First-principles data

[DFT-PBEsol] BaCaGeBi in Pmmm, keeping the BaCaSnBi lattice (remark: without LO-TO splitting): highest phonon wavenumber at q = 0 (without LO–TO splitting) = 142 1/cm
[SOGGA] Ta5V in P4/mmm: atomic volume = 16.9 Å³/atom
[SevenNet-l3i5 (machine-learned potential)] Cs₃Ag₂Cl in P4/mmm: VRH shear modulus G = 4.18 GPa, modulus of elasticity (Hill average) = 11.14 GPa, stiffness matrix element C11 = 22.15 GPa, stiffness matrix element C12 = 3.23 GPa, stiffness matrix element C13 = 7.43 GPa, stiffness matrix element C33 = 19.27 GPa
[PBEsol+DMFT] RuAl₂ in Fddd, uniaxially strained by -0.75% along [010]: max. long-lived d moment (PM state) = 0.050 μ_B, max. d-shell μ_inst = 1.397 μ_B
[PET-MAD-S 1.6+D3(BJ) (machine-learned potential)] CaGeF₆ in Fm-3m: atomic volume = 16.4 Å³/atom
[DFT-r2SCAN] Mg₄BeCdTe₆ in Cm: computed band-gap energy = 2.80 eV
[DFT-PBEsol] B₂Al₄N₅As in P3m1: near-Fermi-level density of states (DOS, window half-width ≈ 0.4 eV) = 0.076 states/eV per atom
[optB86b-vdW+U+SOC] CuCrO₂ in Cmcm, uniaxially strained by -3% along [100]: largest on-site spin moment = 2.835 μ_B, largest single-atom μ_orb (magnitude) = 0.032 μ_B [experimental value: unstrained CuCrO2 (R-3m): ordered moment = 2.8 μB (single crystal, for Cr, 5 K, neutron diffraction)]
[DFT-r2SCAN] ordered Cd₀.₄Zn₀.₆S₀.₄Se₀.₆ in Imm2, +0.5% biaxial strain parallel to (001) (remark: without LO-TO splitting): highest phonon wavenumber at q = 0 (without LO–TO splitting) = 298 1/cm
[DFT-HSE06] CdAl₂SeTe₃ in P1, uniaxially strained by +3% along [010]: computed band-gap energy = 2.38 eV
[DFT-PBEsol] Yb₂BiTe in R-3m: bulk modulus B0 = 44 GPa
[BLYP] BaLuO6I in P312: bulk modulus B0 = 69 GPa
[DFT-r2SCAN] ScInS₂ in R3m, -1.2% biaxial strain parallel to (0001): atomic volume = 22.3 Å³/atom
[DFT (LDA)] ordered CdS₀.₈Se₀.₂ in R3m, pressure: 6 GPa: atomic volume = 23.1 Å³/atom
[DFT-r2SCAN] CsAgF₂ in R-3m: static dielectric constant ε0 = 4.0
[DFT-r2SCAN] VSn in R-3m: ρ = 7.871 g/cm3, mean NN distance = 2.838 Å, lattice parameter along the a axis = 3.046 Å, unit-cell edge length c = 13.36 Å, shortest interatomic distance involving Sn = 2.838 Å